Rb5GeP3 (Pnma): calculated and measured properties

Volume
- calculated, r²SCAN+rVV10: 32.29 Å³/atom
- experiment: 33.04 Å³/atom (diffraction)